ordered Ta0.5Nb0.5P2 (Cm), (010) slab, 8.1 Å film; PW91 (remark: doubtful: it includes the strain energy of another functional's geometry); surface energy γ 1.94 J m⁻²
WSeTe, neutral Te vacancy defect in a sheet, 36-atom cell; PBEsol (remark: doubtful); electron affinity χ 3.86 eV
Ruddlesden-Popper barium orthoplumbate (I4/mmm); PET-OMAD-S (machine-learned potential); volume per atom 17.6 Å3/atom; vs expt.: volume = 17.53 Å³/atom (diffraction)
ordered Sn0.5Ge0.25Si0.25 (P3m1); PET-OMat-S (machine-learned potential); bulk modulus B_0 44 GPa
B1 lead selenide, (001) slab, 15.3 Å film; PBE; E_vac − E_VBM 4.34 eV
titanium nitride, S-for-N substitution, 1 in 16; r2SCAN (remark: doubtful); substitutional energy 3.02 eV
RuCuAl3 (I4mm), Ge-for-Al substitution (next to 2 Al, 4 Cu and 4 Ru), 1 in 15; optB88-vdW (remark: doubtful); D(E) averaged from about 0.4 eV below to about 0.4 eV above E_F 0.335 states/eV per atom
ordered NiGe0.5Si0.5 (P21/m), (001) slab, 11.3 Å film; MACE-MPA-0 (machine-learned potential); surface energy γ 1.30 J m⁻²
Ni2HfTiO6 (R3); PBE; polycrystalline shear modulus in the Voigt-Reuss-Hill approximation 69.42 GPa; Young's modulus (Voigt–Reuss–Hill average) 182.6 GPa; maximum local spin moment 1.548 Bohr magnetons; E_mix (ref. NiTiO3 and NiHfO3, both R-3) 1.026 meV/atom; ν (Hill average) 0.315; polycrystalline longitudinal sound velocity 6.183 km s⁻¹
zinc tungstate (P2/c), (001) slab, 7.5 Å film; PBE; electron affinity χ 4.82 eV
strontium sulfide, film with its surfaces parallel to the (001) planes, about 12 Å thick, with Ba for the outermost Sr; PBE0@PBE; computed band gap 3.92 eV
Hf4ZrSe10 (P-3m1); r2SCAN+D3(BJ); formation enthalpy -1.57 eV per atom